DFT results

We ran RPBE on Ru₁₁Pt (space group Pmm2) and found that its average volume per atom is 14.1 Å^3/atom. When SrPbHf2O6 (space group P42/mcm) is calculated with DFT-LDA, the average volume per atom is 13.3 Å^3/atom. We ran PET-OMat-S (machine-learned potential) on In₆GaAlN₈ (space group P3m1) and found that its average volume per atom is 14.7 Å^3/atom. When La₃Tl (space group Pm-3m) (-2.4% (001) biaxial strain) is calculated with DFT (PBEsol), the average volume per atom is 30.0 Å^3/atom. In experiments on unstrained La3Tl (Pm-3m), the volume is 32.39 Å³/atom (diffraction). When fluorite-type SrF₂ is calculated with DFT (PBEsol), the average volume per atom is 15.9 Å^3/atom. When it is measured, the volume is 15.54 Å³/atom (diffraction). We ran PET-OMAD-S (machine-learned potential) on B3 BeSe and found that its average volume per atom is 16.9 Å^3/atom. When ordered Ge₀.₅Si₀.₅C (space group P-6m2) is calculated with r2SCAN+D3(BJ), the average volume per atom is 15.0 Å^3/atom. When Zn2SnSiO6 (space group R3) is calculated with rigid-ion Morse (force field), the average volume per atom is 9.9 Å^3/atom. When wurtzite GaN (space group P63mc) is calculated with r2SCAN meta-GGA, the average volume per atom is 11.4 Å^3/atom. Experiment gives GaN (P63mc) a volume of 11.52 Å³/atom (diffraction). We ran DFT (PBE) on GaAl₂P₃ (space group P3m1) and found that its average volume per atom is 20.9 Å^3/atom. We ran DFT (PBE) on scheelite-type NaLaW₂O₈ (space group I-4) and found that its average volume per atom is 14.4 Å^3/atom. When ordered Sc₀.₇₅In₀.₂₅N (space group C2/c) is calculated with MACE-MPA-0 (machine-learned potential), the average volume per atom is 11.8 Å^3/atom.